Calculated properties

orthorhombic ordered Sn0.5Ge0.5 (space group Pmma, #51) by PBE+D3 (remark: without LO-TO splitting) -> highest-frequency Γ mode without LO–TO splitting 222 cm-1
ScAsSe2Te (space group R3m) by PBE+D3(BJ) (remark: without LO-TO splitting) -> highest-frequency Γ mode without LO–TO splitting 266 cm-1
SnO, sheet, +4.8% uniaxial strain along a shortest lattice vector, other dimensions held by PBE (remark: without LO-TO splitting) -> highest-frequency Γ mode without LO–TO splitting 484 cm-1
trigonal ordered In0.5Ga0.5Sb (space group P3m1, #156), uniaxial strain ε = -3% along [1-100] by PBE (remark: without LO-TO splitting) -> highest-frequency Γ mode without LO–TO splitting 199 cm-1
cubic CaSrTi2O6 (space group Fm-3m, #225) by MACE-MPA-0+D3(BJ) (machine-learned potential) (remark: without LO-TO splitting) -> highest-frequency Γ mode without LO–TO splitting 868 cm-1
monoclinic HfCo2PdSi4 (space group Pm, #6) by SevenNet-0 (machine-learned potential) (remark: without LO-TO splitting) -> highest-frequency Γ mode without LO–TO splitting 407 cm-1
orthorhombic ZrTiTa2Si2 (space group Amm2, #38) by PET-MAD-S 1.6 (machine-learned potential) (remark: without LO-TO splitting) -> highest-frequency Γ mode without LO–TO splitting 383 cm-1
rhombohedral Bi2Se3, at a pressure of 3 GPa by PBE+D3(BJ) (remark: without LO-TO splitting) -> highest-frequency Γ mode without LO–TO splitting 188 cm-1; vs observed: Bi2Se3 (rhombohedral alpha, R-3m) at ambient pressure: highest zone-centre phonon 172 cm⁻¹ (single crystal, Raman spectroscopy)
marcasite-type RuSb2, biaxially strained by +1% in the (001) plane by rev-vdW-DF2 (remark: without LO-TO splitting) -> highest-frequency Γ mode without LO–TO splitting 222 cm-1
tetragonal MgCl2 (space group P42/mnm, #136) by PBE (remark: without LO-TO splitting) -> highest-frequency Γ mode without LO–TO splitting 308 cm-1
monoclinic Al6P2As3Sb (space group Cm, #8), uniaxial strain ε = +0.8% along [001] by PET-MAD-S 1.6 (machine-learned potential) (remark: without LO-TO splitting) -> highest-frequency Γ mode without LO–TO splitting 393 cm-1
MoSSe, two-dimensional (2D) nanosheet, both in-plane lattice constants changed by +2% by Stillinger-Weber (force field) (remark: without LO-TO splitting) -> highest-frequency Γ mode without LO–TO splitting 489 cm-1